Simulation summary

ZnSiO3 [C2/m], (010) in-plane biaxial strain of -1.6% / vdW-DF2 / mean atomic volume: 10 Å3/atom [expt.: unstrained ZnSiO3 (C2/c): volume = 11.05 Å³/atom (diffraction)]
InAlGa2As4 [Cm] / PBE0@PBE / calculated band gap: 1.4 eV
wurtzite SiGe [P63mc], -1% [1-100] uniaxial strain / PBE / unit cell dimension a: 3.916 Å / unit-cell parameter c: 6.516 Å / D_calc: 3.841 g cm⁻³ / mean NN distance: 2.407 Å / d_min(Si–first shell): 2.407 Å / longest center-to-vertex distance in the Si coordination polyhedron: 2.435 Å
KNbO3 [P4mm], (001) in-plane biaxial strain of +2.25% / GW (G₀W₀@PBE) / calculated min. direct gap: 3.202 eV
MnZnTe2 [P-3m1] / PET-OMat-S (machine-learned potential) (remark: not the ground state; without LO-TO splitting) / top zone-centre optical mode: 154 cm^-1
TaCr3VN5 [Cm], +3.6% uniaxial strain along [010] / PBEsol / mean atomic volume: 9 Å3/atom
In3SbBi2 [Pmm2], (001) in-plane biaxial strain of -1% / PBEsol / mean atomic volume: 29 Å3/atom
SnO2 [P41212], at 6 GPa / PBE0@PBE / calculated band gap: 3.5 eV [expt.: SnO2 (rutile, P42/mnm) at ambient pressure: band gap = 3.62 eV (298 K)]
TiTaWVC2 [Pm], +1.5% uniaxial strain along [100] / r²SCAN / unit cell dimension a: 5.285 Å / b: 3.016 Å / unit-cell parameter c: 9.481 Å / D_calc: 10.72 g cm⁻³ / mean NN distance: 2.105 Å / d_min(V–first shell): 2.066 Å
Co3Cu2 [P3m1] / r²SCAN / DOS near EF (about ±0.2 eV): 0.625 states/eV per atom / spin polarization near EF: -56.33 % / highest spin magnetic moment among all atomic sites: 1.951 μB
Y2ScInN4 [P2/m] / r²SCAN (remark: without LO-TO splitting) / top zone-centre optical mode: 585 cm^-1
Hf2Nb3CN4 [Immm] / PW91 / calculated band gap: 0.0 eV